DFT results

According to GGA-PBE, α-Ta2C [P-3m1] has a volume of 14.0 Å³ per atom. In the lab, Ta2C (P-3m1) shows a volume of 13.77 Å³/atom (293 K, diffraction).
At the HSE level, a freestanding sheet of ZrGeTe<sub>4</sub> [No. 36] (2 layers) shows a theoretical band gap of 0.97 eV. In experiments on ZrGeTe4 (Cmc21), the optical gap is 0.5 eV (roughly, an indirect gap, at room temperature, from a Tauc plot, on bulk flakes).